DFT results

Formula  Symmetry  experiment  Functional  V/N [Å³ per atom]
PdSe2  Pa-3  PdSe2 (Pbca): volume 21.20 Å³/atom (diffraction)  PET-OMAD-S (machine-learned potential)  19.4